Relaxed structures from a DFT study of Cu on Ge's site in GeO2 (P3121)

They can include metastable forms and reference structures, such as a clean host or a free molecule. Learned potentials proposed many of the starting structures, and made any amorphous part.

A periodic cell (CuGe23O48, charge +5), relaxed in r2SCAN with forces of up to 0.28 eV/Å left:
72
Lattice="-4.9875 -8.6387 0 -9.9751 0 0 0 0 -11.3487" pbc="T T T"
Ge -10.861 -2.096 -11.236
O -4.588 -4.196 -11.127
O -9.247 -4.783 -10.839
O -1.248 -0.427 -10.629
O -8.669 -7.487 -10.12
O -11.268 -3.168 -9.892
O -6.276 -2.809 -9.853
O -8.378 -0.055 -9.907
O -14.471 -8.199 -9.817
Ge -10.314 -4.592 -9.47
Ge -5.307 -4.26 -9.368
Ge -2.597 -0.027 -9.444
O -11.352 -5.966 -9.101
O -6.122 -5.766 -9.093
O -3.558 -1.462 -9.132
O -9.208 -1.977 -8.376
Cu -7.68 -1.129 -8.423
O -4.162 -3.987 -8.092
O -6.75 -8.238 -7.962
O -9.226 -4.4 -8.032
O -11.431 -8.633 -7.88
Ge -11.099 -6.904 -7.623
Ge -3.519 -2.397 -7.636
Ge -6.059 -6.679 -7.548
O -9.366 -6.899 -7.208
O -4.392 -6.939 -7.074
O -1.907 -2.614 -6.968
O -7.162 -2.505 -7.009
Ge -8.907 -3.099 -6.862
O -4.461 -1.617 -6.363
O -6.934 -5.775 -6.299
O -11.845 -6.125 -6.24
O -9.518 -1.752 -5.871
Ge -8.587 -6.137 -5.821
Ge -13.504 -6.275 -5.676
Ge -6.061 -1.808 -5.699
Ge -1.299 -1.764 -5.546
O -9.211 -4.429 -5.426
O -4.039 -4.646 -5.186
O -1.811 -0.127 -5.23
O -6.678 -0.284 -5.105
O -13.779 -7.291 -4.26
O -8.809 -7.019 -4.319
O -6.163 -2.92 -4.33
O -11.383 -2.849 -4.144
Ge -5.156 -4.279 -3.899
Ge -10.24 -4.156 -3.862
Ge -7.799 -8.379 -3.831
Ge -12.712 -8.581 -3.707
O -11.182 -5.597 -3.537
O -6.253 -5.516 -3.357
O -3.734 -1.212 -3.438
O -8.678 -1.328 -3.182
O -9.142 -3.983 -2.505
O -6.825 -8.144 -2.376
O -4.047 -3.839 -2.372
O -11.803 -8.087 -2.279
Ge -6.15 -6.583 -1.953
Ge -11.069 -6.511 -2.016
Ge -3.398 -2.09 -1.976
Ge -8.449 -2.488 -1.881
O -9.457 -6.897 -1.464
O -4.447 -6.631 -1.452
O -6.757 -2.866 -1.503
O -1.828 -2.496 -1.329
Ge -3.664 -5.133 -1.056
O -11.954 -5.481 -0.807
O -4.412 -1.53 -0.636
O -6.934 -5.899 -0.541
O -9.175 -1.946 -0.356
Ge -5.683 -2.636 -0.169
Ge -8.574 -6.298 -0.065

A periodic cell (CuGe23O48, charge +4, atomic moments summing to 0.8 μB), relaxed in r2SCAN with forces of up to 0.19 eV/Å left:
72
Lattice="-4.9875 -8.6387 0 -9.9751 0 0 0 0 -11.3487" pbc="T T T"
Ge -8.658 -6.229 -11.339
Ge -11.067 -1.959 -11.307
O -6.655 -0.232 -11.151
O -9.322 -4.672 -10.882
O -1.718 -0.374 -10.856
O -4.094 -4.407 -10.842
O -6.299 -2.837 -9.982
O -8.824 -7.301 -9.947
O -11.246 -2.95 -9.848
Cu -12.174 -8.496 -9.553
Ge -7.74 -8.608 -9.476
Ge -5.257 -4.204 -9.521
Ge -10.271 -4.356 -9.432
O -9.11 -0.123 -9.259
O -6.186 -5.648 -9.133
O -11.285 -5.735 -8.97
O -3.828 -1.277 -8.992
O -9.452 -1.185 -8.758
O -6.718 -8.193 -8.091
O -9.116 -4.113 -8.107
O -4.329 -3.897 -8.055
O -11.705 -8.29 -7.876
Ge -6.043 -6.624 -7.66
Ge -3.645 -2.342 -7.596
Ge -11.044 -6.646 -7.477
O -9.372 -6.96 -7.056
O -4.371 -6.863 -7.147
O -1.974 -2.6 -7.104
O -6.952 -2.893 -6.756
Ge -8.643 -3.293 -6.657
O -6.872 -5.893 -6.265
O -4.455 -1.6 -6.211
O -11.893 -5.943 -6.124
O -9.472 -1.858 -6.097
Ge -8.473 -6.32 -5.7
Ge -3.606 -6.221 -5.687
Ge -1.22 -1.914 -5.673
Ge -6.04 -1.94 -5.555
O -9.098 -4.598 -5.324
O -6.763 -0.381 -5.167
O -1.726 -0.302 -5.212
O -4.198 -4.649 -5.134
O -13.81 -7.282 -4.291
O -11.361 -3.032 -4.303
O -8.685 -7.216 -4.217
O -6.096 -2.881 -4.049
Ge -12.803 -8.637 -3.799
Ge -7.703 -8.623 -3.787
Ge -5.233 -4.369 -3.754
Ge -10.226 -4.272 -3.84
O -11.08 -5.767 -3.543
O -3.714 -1.391 -3.391
O -6.33 -5.639 -3.285
O -8.824 -1.339 -3.269
O -9.202 -3.981 -2.454
O -11.763 -8.244 -2.408
O -6.739 -8.319 -2.34
O -4.114 -4.035 -2.266
Ge -11.049 -6.674 -2.02
Ge -6.199 -6.719 -1.879
Ge -8.608 -2.418 -1.883
Ge -3.512 -2.298 -1.911
O -9.453 -6.992 -1.378
O -4.504 -6.776 -1.366
O -6.923 -2.704 -1.437
O -1.9 -2.689 -1.357
Ge -3.668 -5.314 -0.905
O -11.947 -5.708 -0.828
O -4.407 -1.619 -0.574
O -6.999 -5.952 -0.511
O -9.376 -1.768 -0.43
Ge -6.08 -1.904 -0.126

A periodic cell (CuGe23O48, charge -2, atomic moments summing to 1 μB), relaxed in r2SCAN with forces of up to 0.12 eV/Å left:
72
Lattice="-4.9875 -8.6387 0 -9.9751 0 0 0 0 -11.3487" pbc="T T T"
Ge -8.589 -6.245 -11.34
Ge -3.607 -6.15 -11.267
Ge -11.068 -2.035 -11.269
Ge -6.206 -1.716 -11.325
O -4.273 -4.514 -10.977
O -6.912 -0.194 -11.006
O -9.214 -4.702 -10.786
O -1.683 -0.433 -10.82
O -8.725 -7.318 -9.95
O -11.304 -3.122 -9.899
O -6.255 -2.833 -9.93
O -13.838 -6.966 -9.785
Ge -5.235 -4.195 -9.531
Cu -13.088 -8.626 -9.436
Ge -7.676 -8.629 -9.444
Ge -10.229 -4.425 -9.348
O -8.827 -1.654 -9.093
O -6.314 -5.491 -8.974
O -11.253 -5.781 -8.936
O -3.722 -1.309 -8.931
O -6.657 -8.19 -8.079
O -4.21 -3.929 -8.098
O -11.871 -8.442 -7.88
O -9.257 -4.106 -7.91
Ge -11.176 -6.917 -7.556
Ge -6.062 -6.594 -7.621
Ge -8.575 -2.479 -7.616
Ge -3.582 -2.387 -7.545
O -9.452 -7.046 -7.067
O -4.441 -6.888 -7.032
O -6.922 -2.761 -7.029
O -1.916 -2.633 -7.038
O -11.88 -6.017 -6.152
O -6.946 -5.996 -6.206
O -9.353 -1.769 -6.156
O -4.431 -1.704 -6.155
Ge -8.614 -6.29 -5.729
Ge -13.544 -6.234 -5.653
Ge -6.127 -1.918 -5.715
Ge -11.016 -1.975 -5.649
O -9.21 -4.736 -5.151
O -4.204 -4.662 -5.161
O -1.681 -0.407 -5.158
O -6.709 -0.36 -5.147
O -13.775 -7.313 -4.26
O -8.722 -7.324 -4.288
O -6.274 -2.946 -4.267
O -11.242 -3.031 -4.248
Ge -10.225 -4.385 -3.758
Ge -5.236 -4.272 -3.779
Ge -7.748 -0.011 -3.769
Ge -2.702 -0.008 -3.772
O -11.272 -5.704 -3.268
O -6.258 -5.625 -3.295
O -8.783 -1.349 -3.28
O -3.734 -1.332 -3.261
O -11.703 -8.292 -2.388
O -6.68 -8.242 -2.378
O -9.203 -3.993 -2.369
O -4.237 -3.914 -2.377
Ge -6.046 -6.673 -1.885
Ge -8.569 -2.421 -1.878
Ge -11.132 -6.731 -1.818
Ge -3.647 -2.354 -1.81
O -9.436 -6.938 -1.377
O -4.383 -6.87 -1.374
O -6.911 -2.642 -1.363
O -1.982 -2.651 -1.321
O -6.924 -6.005 -0.504
O -11.926 -5.887 -0.504
O -9.448 -1.751 -0.513
O -4.489 -1.574 -0.489

A periodic cell (CuGe53O108, charge -1, atomic moments summing to 1.9 μB), relaxed in r2SCAN:
162
Lattice="7.4813 -4.3193 -11.3487 0 8.6387 -11.3487 7.4813 4.3193 11.3487" pbc="T T T"
O 8.064 2.555 -17.483
Ge 6.383 2.386 -17.023
O 5.744 3.954 -16.535
O 6.155 1.328 -15.623
O 3.688 5.658 -15.631
O 8.675 5.657 -15.63
Ge 7.206 0.001 -15.14
Ge 4.732 4.33 -15.137
Ge 9.703 4.317 -15.138
O 6.168 7.313 -14.651
O 8.652 2.997 -14.64
O 11.165 7.306 -14.64
O 8.218 0.381 -13.745
O 5.722 4.706 -13.727
O 10.705 4.683 -13.728
Ge 8.842 1.944 -13.235
Ge 11.352 6.243 -13.24
Ge 6.321 6.283 -13.219
O 5.539 1.721 -12.752
O 3.057 6.043 -12.711
O 8.004 6.032 -12.748
O 8.02 2.669 -11.848
O 10.524 6.937 -11.842
O 5.516 7.008 -11.835
Ge 8.852 -1.84 -11.362
Ge 8.849 6.709 -11.357
Ge 6.349 2.428 -11.346
Ge 3.821 6.856 -11.314
O 8.182 -0.241 -10.95
O 10.727 3.93 -10.851
O 5.712 3.998 -10.878
O 8.242 8.283 -10.86
O 13.206 8.254 -10.864
O 3.182 8.433 -10.934
O 8.676 5.651 -9.952
O 8.62 -2.793 -9.939
O 11.149 1.284 -9.939
O 6.153 1.377 -9.941
O 13.629 5.61 -9.944
O 3.692 5.742 -9.931
Ge 7.209 0.03 -9.504
Ge 9.716 4.32 -9.46
Ge 4.701 4.386 -9.479
Ge 7.226 8.64 -9.459
Ge 12.211 8.642 -9.461
Cu 2.063 8.665 -9.456
O 6.151 -1.282 -8.984
O 3.67 3.038 -8.985
O 8.668 2.995 -8.972
O 1.152 7.15 -8.985
O 6.195 7.306 -8.971
O 11.166 7.315 -8.965
O 8.214 0.37 -8.085
O 5.734 4.691 -8.073
O 10.723 4.689 -8.056
O 8.245 8.999 -8.06
O 13.211 9.032 -8.062
O 3.189 8.855 -7.979
Ge 6.369 -2.352 -7.595
Ge 8.849 1.927 -7.576
Ge 3.867 1.97 -7.592
Ge 1.379 6.179 -7.572
Ge 6.356 6.255 -7.564
Ge 11.358 6.255 -7.565
O 8.023 -2.61 -7.078
O 5.534 1.714 -7.087
O 10.521 1.691 -7.081
O 8.032 6.011 -7.072
O 13.029 6.021 -7.075
O 3.038 5.894 -7.028
O 5.542 -1.673 -6.183
O 10.543 -1.718 -6.201
O 3.036 2.622 -6.177
O 8.032 2.625 -6.173
O 13.019 2.604 -6.175
O 5.528 6.936 -6.164
O 10.529 6.944 -6.164
Ge 3.876 -1.919 -5.683
Ge 8.878 -1.933 -5.692
Ge 1.363 2.377 -5.69
Ge 6.357 2.395 -5.681
Ge 11.348 2.376 -5.68
Ge 3.848 6.692 -5.687
Ge 8.854 6.71 -5.677
O 3.227 -0.36 -5.192
O 8.241 -0.364 -5.192
O 0.733 3.941 -5.188
O 10.721 3.947 -5.19
O 5.73 3.962 -5.19
O 3.244 8.265 -5.176
O 8.223 8.276 -5.184
O 1.174 1.325 -4.284
O 6.182 1.33 -4.284
O 11.162 1.322 -4.274
O 3.686 5.664 -4.253
O 8.673 5.652 -4.273
O 6.17 9.969 -4.268
Ge 2.222 0.004 -3.782
Ge 7.219 -0.006 -3.798
Ge 12.211 -0.006 -3.786
Ge 4.713 4.32 -3.787
Ge 9.715 4.32 -3.787
Ge 7.219 8.647 -3.775
O 3.686 2.975 -3.32
O 8.673 2.99 -3.3
O 13.637 2.995 -3.305
O 6.181 7.311 -3.289
O 11.162 7.322 -3.302
O 8.675 11.624 -3.29
O 3.242 0.377 -2.393
O 8.224 0.366 -2.39
O 13.224 0.369 -2.389
O 5.731 4.677 -2.385
O 10.724 4.694 -2.387
O 8.243 9.005 -2.382
Ge 3.849 1.949 -1.884
Ge 8.853 1.931 -1.896
Ge 13.861 1.938 -1.904
Ge 6.356 6.244 -1.893
Ge 11.348 6.266 -1.898
Ge 8.875 10.574 -1.878
O 5.528 1.702 -1.405
O 10.528 1.697 -1.409
O 0.58 1.765 -1.444
O 3.033 6.016 -1.397
O 8.031 6.009 -1.403
O 5.538 10.32 -1.395
O 8.031 2.628 -0.499
O 13.027 2.624 -0.502
O 3.036 2.748 -0.544
O 5.532 6.923 -0.487
O 10.521 6.949 -0.495
O 8.021 11.251 -0.493
Ge 6.356 2.385 -0.005
Ge 11.357 2.388 -0.01
Ge 3.864 6.671 0.017
Ge 8.848 6.712 -0.003
Ge 6.364 11.001 0.016
O 5.732 3.949 0.499
O 10.72 3.954 0.479
O 8.206 8.27 0.493
O 6.195 1.336 1.403
O 11.166 1.332 1.393
O 8.668 5.649 1.396
Ge 4.7 4.258 1.906
Ge 9.715 4.323 1.885
Ge 7.21 8.617 1.916
O 3.695 2.901 2.365
O 8.677 2.992 2.381
O 6.156 7.272 2.363
O 5.716 4.649 3.3
O 10.729 4.711 3.275
O 8.199 8.901 3.347
Ge 3.83 1.791 3.75
Ge 8.852 1.934 3.786
Ge 6.351 6.22 3.768
O 5.525 1.639 4.266
O 10.527 1.706 4.27
O 8.022 5.977 4.27
O 8.011 2.613 5.18
Ge 6.328 2.362 5.651
O 5.724 3.939 6.154

A periodic cell (CuGe53O108, charge +1, atomic moments summing to 1.9 μB), relaxed in r2SCAN:
162
Lattice="7.4813 -4.3193 -11.3487 0 8.6387 -11.3487 7.4813 4.3193 11.3487" pbc="T T T"
O 8.048 2.596 -17.447
Ge 6.362 2.4 -16.964
O 5.745 3.971 -16.516
O 8.648 5.629 -15.675
O 3.73 5.707 -15.642
O 6.266 1.37 -15.514
Ge 9.698 4.323 -15.154
Ge 7.206 -0.05 -15.133
Ge 4.731 4.363 -15.118
O 8.668 2.952 -14.662
O 6.22 7.307 -14.701
O 11.152 7.264 -14.661
O 5.779 4.701 -13.741
O 10.681 4.662 -13.727
O 8.282 0.311 -13.599
Ge 6.419 6.276 -13.278
Ge 8.86 2.058 -13.176
Ge 11.348 6.224 -13.241
O 8.091 6.045 -12.776
O 3.079 6.066 -12.791
O 5.524 1.731 -12.741
Ge 8.77 -1.002 -12.262
O 5.614 6.971 -11.878
O 7.97 2.706 -11.827
O 10.563 6.944 -11.836
Ge 8.88 6.747 -11.357
Ge 3.911 6.853 -11.438
Ge 6.284 2.47 -11.332
O 3.354 8.477 -11.077
O 10.726 3.937 -10.858
O 5.678 4.048 -10.885
O 8.282 8.325 -10.862
O 8.326 -0.138 -10.837
O 13.237 8.264 -10.846
O 13.567 5.591 -9.971
O 8.693 5.686 -9.956
O 3.682 5.834 -9.991
O 11.131 1.286 -9.908
O 6.126 1.383 -9.947
Ge 7.217 0.087 -9.472
Ge 9.732 4.359 -9.459
Ge 4.672 4.467 -9.489
Cu 2.704 8.734 -9.447
Ge 7.286 8.69 -9.445
Ge 12.238 8.669 -9.447
O 6.293 -1.348 -9.063
O 0.966 8.417 -9.098
O 8.688 3.027 -8.975
O 3.656 3.11 -8.999
O 0.802 7.046 -9.011
O 6.241 7.358 -8.98
O 11.205 7.341 -8.936
O 8.224 0.42 -8.069
O 10.749 4.709 -8.058
O 5.71 4.759 -8.091
O 8.305 9.041 -8.045
O 13.249 9.056 -8.047
O 3.538 8.902 -7.877
Ge 6.438 -2.338 -7.596
Ge 3.894 2.033 -7.619
Ge 8.893 1.973 -7.575
Ge 6.391 6.298 -7.581
Ge 1.304 6.14 -7.491
Ge 11.376 6.27 -7.545
O 8.129 -2.524 -7.14
O 10.56 1.711 -7.079
O 5.562 1.771 -7.123
O 3.012 6.021 -7.125
O 8.054 6.028 -7.077
O 13.038 5.997 -7.008
O 5.617 -1.619 -6.206
O 3.051 2.7 -6.214
O 8.078 2.653 -6.167
O 5.542 6.969 -6.184
O 10.63 -1.696 -6.11
O 13.044 2.631 -6.138
O 10.549 6.955 -6.145
Ge 3.948 -1.88 -5.698
Ge 8.934 -1.908 -5.691
Ge 1.406 2.381 -5.698
Ge 6.397 2.421 -5.708
Ge 11.364 2.39 -5.661
Ge 3.865 6.733 -5.734
Ge 8.87 6.723 -5.673
O 3.289 -0.326 -5.196
O 8.322 -0.338 -5.18
O 5.793 4.005 -5.234
O 10.744 3.959 -5.167
O 3.22 8.276 -5.2
O 8.225 8.284 -5.186
O 0.817 3.956 -5.11
O 1.208 1.338 -4.291
O 6.204 1.341 -4.323
O 11.172 1.316 -4.269
O 3.68 5.665 -4.33
O 8.677 5.668 -4.27
O 6.226 10.002 -4.244
Ge 4.748 4.348 -3.857
Ge 2.24 -0.012 -3.813
Ge 7.25 0.017 -3.821
Ge 12.188 -0.041 -3.795
Ge 9.709 4.332 -3.785
Ge 7.238 8.643 -3.765
O 3.747 2.961 -3.435
O 8.665 3.002 -3.303
O 13.59 3.011 -3.29
O 6.169 7.329 -3.282
O 11.169 7.347 -3.297
O 8.659 11.646 -3.287
O 13.158 0.335 -2.35
O 3.215 0.406 -2.402
O 8.202 0.386 -2.378
O 5.695 4.694 -2.406
O 10.725 4.706 -2.387
O 8.27 8.995 -2.377
Ge 3.893 1.966 -1.979
Ge 13.709 1.921 -1.892
Ge 8.835 1.952 -1.893
Ge 6.354 6.245 -1.9
Ge 11.329 6.282 -1.897
Ge 8.869 10.578 -1.888
O 5.504 1.693 -1.362
O 10.503 1.713 -1.386
O 0.461 1.871 -1.431
O 8.026 6.009 -1.408
O 5.544 10.319 -1.416
O 3.003 5.982 -1.325
O 2.973 2.91 -0.769
O 8.011 2.673 -0.507
O 12.959 2.688 -0.505
O 5.536 6.914 -0.482
O 10.507 6.974 -0.497
O 8.025 11.233 -0.484
Ge 6.354 2.41 0.013
Ge 11.296 2.422 0.023
Ge 8.834 6.725 -0.009
Ge 6.351 10.999 0.004
Ge 3.887 6.677 0.064
O 5.682 3.961 0.498
O 10.682 3.997 0.492
O 8.183 8.284 0.486
O 6.223 1.37 1.428
O 11.182 1.355 1.419
O 8.641 5.695 1.412
Ge 4.7 4.275 1.935
Ge 9.696 4.379 1.908
Ge 7.149 8.602 1.879
O 3.717 2.898 2.42
O 8.684 3.034 2.413
O 6.114 7.27 2.375
O 5.711 4.667 3.33
O 10.751 4.774 3.264
O 8.161 8.913 3.314
Ge 8.925 1.971 3.804
Ge 6.344 6.24 3.792
Ge 4.013 1.899 3.866
O 10.616 1.753 4.243
O 5.72 1.809 4.29
O 8.028 6.028 4.267
O 8.175 2.665 5.251
Ge 6.496 2.441 5.733
O 5.819 3.994 6.22

A periodic cell (CuGe53O108, charge +3, atomic moments summing to 1.7 μB), relaxed in r2SCAN with forces of up to 0.14 eV/Å left:
162
Lattice="7.4813 -4.3193 -11.3487 0 8.6387 -11.3487 7.4813 4.3193 11.3487" pbc="T T T"
O 7.952 2.439 -17.469
Ge 6.248 2.392 -16.981
O 5.702 3.983 -16.551
O 8.606 5.622 -15.654
O 3.707 5.735 -15.665
O 6.23 1.354 -15.517
Ge 7.219 -0.009 -15.131
Ge 9.685 4.339 -15.131
Ge 4.693 4.381 -15.139
O 8.696 2.916 -14.686
O 6.18 7.321 -14.721
O 11.177 7.228 -14.614
O 5.783 4.696 -13.788
O 8.319 0.303 -13.655
O 10.662 4.642 -13.696
Ge 6.462 6.258 -13.342
Ge 8.868 2.066 -13.17
Ge 11.358 6.19 -13.194
O 3.06 6.004 -12.861
O 5.521 1.718 -12.765
O 8.126 6.041 -12.825
Ge 8.79 -1.01 -12.268
O 7.942 2.744 -11.862
O 5.649 6.894 -11.904
O 10.565 6.914 -11.795
Ge 3.951 6.709 -11.529
Ge 6.267 2.463 -11.353
Ge 8.87 6.714 -11.364
Ge 11.356 2.332 -11.264
O 3.469 8.406 -11.179
O 8.313 -0.079 -10.898
O 5.634 4.038 -10.908
O 8.242 8.281 -10.867
O 10.712 3.91 -10.843
O 13.26 8.231 -10.84
O 6.112 1.38 -9.962
O 8.629 5.637 -9.984
O 3.68 5.852 -9.996
O 11.106 1.249 -9.893
O 13.757 5.676 -9.818
Ge 7.212 0.083 -9.506
Ge 9.67 4.317 -9.471
Ge 4.646 4.442 -9.5
Ge 7.243 8.646 -9.461
Ge 12.228 8.639 -9.46
Cu 3.297 8.754 -9.49
O 1.233 8.555 -9.389
O 6.33 -1.392 -9.135
O 8.645 2.971 -8.991
O 3.612 3.096 -9.036
O 11.195 7.309 -8.955
O 6.139 7.362 -8.964
O 0.827 7.501 -8.925
O 8.197 0.382 -8.082
O 5.649 4.743 -8.084
O 10.669 4.68 -8.063
O 8.239 9.013 -8.053
O 13.274 9.033 -8.084
O 3.419 8.975 -7.774
Ge 3.878 2.008 -7.672
Ge 6.403 -2.335 -7.631
Ge 8.854 1.94 -7.573
Ge 11.301 6.238 -7.561
Ge 6.34 6.277 -7.579
O 8.08 -2.568 -7.118
O 10.517 1.67 -7.061
O 5.529 1.786 -7.128
O 8.002 6.012 -7.088
O 12.944 5.916 -6.98
O 2.97 5.778 -6.822
Ge 1.303 5.316 -6.64
O 5.56 -1.589 -6.27
O 2.975 2.717 -6.301
O 8.042 2.642 -6.174
O 13.001 2.608 -6.151
O 5.491 6.998 -6.205
O 10.492 6.957 -6.17
O 10.541 -1.626 -6.045
Ge 3.901 -1.873 -5.741
Ge 8.833 -1.9 -5.665
Ge 1.394 2.243 -5.748
Ge 6.359 2.443 -5.712
Ge 11.321 2.366 -5.651
Ge 8.822 6.702 -5.679
Ge 3.888 6.699 -5.587
O 0.838 4.003 -5.26
O 3.199 -0.327 -5.236
O 8.227 -0.323 -5.2
O 10.719 3.943 -5.167
O 5.753 4.027 -5.226
O 3.208 8.265 -5.175
O 8.167 8.259 -5.193
O 6.14 1.377 -4.317
O 8.643 5.65 -4.275
O 11.165 1.301 -4.246
O 1.234 1.395 -4.233
O 6.196 9.967 -4.194
O 3.729 5.693 -4.144
Ge 12.174 -0.059 -3.775
Ge 2.224 -0.03 -3.798
Ge 7.191 0.056 -3.821
Ge 4.783 4.324 -3.785
Ge 9.684 4.322 -3.783
Ge 7.204 8.59 -3.752
O 13.736 2.929 -3.397
O 3.727 2.957 -3.429
O 8.645 2.993 -3.291
O 6.152 7.268 -3.261
O 11.161 7.346 -3.317
O 8.611 11.661 -3.268
O 13.179 0.322 -2.355
O 3.233 0.371 -2.412
O 8.164 0.382 -2.387
O 10.72 4.7 -2.402
O 8.25 8.963 -2.378
O 5.749 4.625 -2.341
Ge 3.897 1.941 -1.993
Ge 8.825 1.934 -1.892
Ge 13.738 1.908 -1.922
Ge 6.361 6.208 -1.86
Ge 11.323 6.276 -1.916
Ge 8.832 10.548 -1.905
O 5.508 1.663 -1.385
O 10.492 1.668 -1.397
O 0.473 1.857 -1.407
O 8.04 5.998 -1.39
O 2.977 5.927 -1.281
O 5.537 10.216 -1.326
O 2.979 2.852 -0.75
O 12.94 2.73 -0.598
O 8.013 2.623 -0.477
O 5.526 6.882 -0.455
O 10.518 6.972 -0.506
O 8.052 11.196 -0.459
Ge 6.346 2.373 0.001
Ge 11.302 2.402 -0.013
Ge 8.856 6.705 0.004
Ge 6.372 10.959 0.039
O 5.664 3.913 0.502
O 10.663 3.959 0.481
O 8.195 8.262 0.511
O 6.129 1.287 1.387
O 11.209 1.343 1.392
O 8.65 5.676 1.424
Ge 4.66 4.223 1.913
Ge 9.677 4.329 1.895
Ge 7.195 8.549 1.927
O 3.694 2.815 2.417
O 8.633 3.014 2.419
O 6.11 7.242 2.386
O 5.633 4.603 3.338
O 10.732 4.743 3.255
O 8.282 8.736 3.326
Ge 8.88 1.935 3.795
Ge 6.268 6.176 3.789
Ge 3.963 1.999 3.978
O 10.575 1.725 4.216
O 5.655 1.767 4.348
O 7.942 5.889 4.297
O 8.142 2.611 5.259
Ge 6.48 2.398 5.783
O 5.793 3.956 6.228

A periodic cell (CuGe53O108, charge -2, atomic moments summing to 1 μB), relaxed in r2SCAN:
162
Lattice="7.4813 -4.3193 -11.3487 0 8.6387 -11.3487 7.4813 4.3193 11.3487" pbc="T T T"
O 8.055 2.467 -17.374
Ge 6.362 2.347 -16.972
O 5.726 3.926 -16.516
O 6.108 1.3 -15.569
O 3.691 5.642 -15.616
O 8.671 5.639 -15.598
Ge 7.174 -0.025 -15.112
Ge 4.733 4.317 -15.113
Ge 9.701 4.302 -15.09
O 8.642 2.997 -14.573
O 6.204 7.272 -14.647
O 11.19 7.269 -14.611
O 8.191 0.358 -13.724
O 5.757 4.668 -13.722
O 10.738 4.656 -13.701
Ge 8.832 1.906 -13.199
Ge 6.38 6.238 -13.218
Ge 11.411 6.208 -13.213
O 8.068 5.991 -12.755
O 5.53 1.688 -12.716
O 3.133 6.108 -12.738
O 8.017 2.619 -11.802
O 5.615 6.942 -11.811
O 10.572 6.889 -11.814
Ge 8.89 6.671 -11.35
Ge 8.803 -1.989 -11.302
Ge 6.342 2.391 -11.309
Ge 3.894 6.937 -11.327
O 8.197 -0.344 -10.885
O 5.704 3.964 -10.859
O 8.297 8.252 -10.851
O 3.389 8.526 -10.927
O 10.732 3.852 -10.811
O 13.215 8.199 -10.849
O 8.381 -3.05 -10.033
O 13.576 5.526 -9.952
O 3.673 5.753 -9.991
O 11.13 1.203 -9.898
O 6.153 1.332 -9.913
O 8.698 5.616 -9.946
Ge 7.202 -0.024 -9.477
Ge 4.663 4.402 -9.495
Cu 2.146 8.573 -9.456
Ge 7.268 8.607 -9.457
Ge 9.718 4.278 -9.436
Ge 12.243 8.602 -9.44
O 3.648 3.04 -8.99
O 6.241 7.264 -8.996
O 6.109 -1.297 -8.933
O 8.653 2.97 -8.94
O 0.849 7.294 -8.866
O 11.181 7.286 -8.94
O 5.685 4.69 -8.075
O 8.186 0.343 -8.046
O 10.709 4.664 -8.027
O 8.273 8.967 -8.045
O 13.183 9.008 -8.008
O 3.358 8.67 -7.921
Ge 6.391 -2.391 -7.575
Ge 3.849 1.98 -7.593
Ge 1.274 6.241 -7.588
Ge 6.323 6.245 -7.561
Ge 8.826 1.898 -7.548
Ge 11.349 6.229 -7.54
O 8.052 -2.62 -7.07
O 5.511 1.715 -7.076
O 2.949 5.9 -7.071
O 10.496 1.663 -7.049
O 7.988 5.984 -7.039
O 13.007 5.972 -7.021
O 10.589 -1.818 -6.173
O 5.568 -1.706 -6.154
O 3.004 2.618 -6.177
O 8.011 2.612 -6.151
O 13.002 2.564 -6.16
O 5.48 6.935 -6.179
O 10.501 6.924 -6.154
Ge 3.779 6.71 -5.754
Ge 8.917 -1.975 -5.675
Ge 3.897 -1.935 -5.667
Ge 11.335 2.342 -5.653
Ge 1.33 2.365 -5.693
Ge 6.336 2.375 -5.663
Ge 8.829 6.693 -5.663
O 3.236 -0.38 -5.182
O 8.295 -0.395 -5.175
O 0.69 3.913 -5.168
O 5.7 3.935 -5.17
O 10.719 3.919 -5.168
O 8.213 8.264 -5.167
O 3.216 8.261 -5.145
O 1.149 1.288 -4.306
O 6.191 1.283 -4.285
O 11.151 1.283 -4.251
O 8.666 5.634 -4.257
O 3.66 5.671 -4.303
O 6.199 9.984 -4.238
Ge 2.217 -0.006 -3.783
Ge 7.245 -0.041 -3.8
Ge 12.218 -0.034 -3.764
Ge 4.661 4.325 -3.79
Ge 9.711 4.305 -3.772
Ge 7.244 8.66 -3.74
O 3.657 2.978 -3.274
O 8.675 2.97 -3.287
O 13.593 2.972 -3.294
O 6.191 7.337 -3.251
O 11.157 7.314 -3.271
O 8.668 11.621 -3.262
O 8.227 0.346 -2.38
O 13.223 0.345 -2.365
O 3.237 0.378 -2.404
O 5.699 4.687 -2.401
O 10.718 4.68 -2.372
O 8.307 9 -2.372
Ge 8.851 1.913 -1.882
Ge 13.87 1.917 -1.899
Ge 6.343 6.235 -1.883
Ge 11.347 6.248 -1.878
Ge 8.932 10.574 -1.856
Ge 3.809 1.94 -1.833
O 0.604 1.801 -1.517
O 5.508 1.703 -1.404
O 10.524 1.673 -1.391
O 3.024 5.966 -1.367
O 8.018 5.982 -1.396
O 5.601 10.3 -1.376
O 8.014 2.616 -0.499
O 13.035 2.589 -0.489
O 2.987 2.701 -0.482
O 5.522 6.872 -0.456
O 10.504 6.924 -0.481
O 8.085 11.182 -0.433
Ge 11.369 2.345 0.008
Ge 6.342 2.352 0.003
Ge 8.833 6.678 0.01
Ge 3.862 6.59 0.06
Ge 6.419 10.959 0.064
O 5.703 3.898 0.544
O 10.73 3.912 0.495
O 8.182 8.223 0.521
O 6.243 1.309 1.419
O 11.185 1.278 1.398
O 8.662 5.599 1.396
Ge 9.722 4.29 1.895
Ge 7.185 8.573 1.947
Ge 4.659 4.155 1.955
O 3.671 2.792 2.423
O 8.694 2.954 2.394
O 6.137 7.215 2.377
O 5.678 4.589 3.34
O 10.728 4.713 3.279
O 8.167 8.906 3.363
Ge 3.864 1.631 3.786
Ge 8.865 1.908 3.808
Ge 6.318 6.164 3.782
O 5.587 1.646 4.271
O 10.543 1.692 4.287
O 7.998 5.951 4.268
O 8.04 2.607 5.2
Ge 6.353 2.365 5.667
O 5.744 3.94 6.178
